- wurtzite ZnTe in P63mc: AFQMC on the volume (with the RPA's size correction) AFQMC atomic volume 28.38 Å³ per atom, ΔV/V (AFQMC − DFT) 0.9 %, bulk modulus K calculated with AFQMC 54 GPa [lab value: volume 27.59 Å³/atom (diffraction); ZnTe (zincblende, F-43m): bulk modulus 51 GPa]